Cd2SbBr [P3m1, No. 156] by PBE+D3 → calculated band gap 0.00 eV
Li2CdZnP2 [R3m, No. 160], (0001) biaxial strain, ε = -2% by WC → calculated band gap 0.97 eV
CoPtAl [P3m1, No. 156], in the CoPtNi lattice by PW91 → calculated band gap 0.00 eV
SnSe, ultrathin sheet, biaxial strain ε∥ = +1.5% by HSEsol → calculated band gap 1.46 eV
CdGeO2Br2 [Pmm2, No. 25], in the CdGeO2Cl2 lattice by optB88-vdW → calculated band gap 0.00 eV
GaInO3 [C2/m, No. 12], pressure: 2 GPa by DFT (PBEsol) → calculated band gap 1.44 eV; vs measured: GaInO3 (β-Ga2O3 type, C2/m) at ambient pressure: band gap = 3.3 eV (approximate)
Sc3Ga2AlN6 [Cm, No. 8], pressure: 16 GPa by HSEsol → calculated band gap 2.99 eV
ordered InSb0.5As0.5 [P-4m2, No. 115] by hybrid DFT (HSE06) → calculated band gap 0.00 eV; vs measured: InSb0.5As0.5 (alloy, zinc blende, F-43m): band gap = 0.11 eV (film, 5 K, magneto-infrared transmission)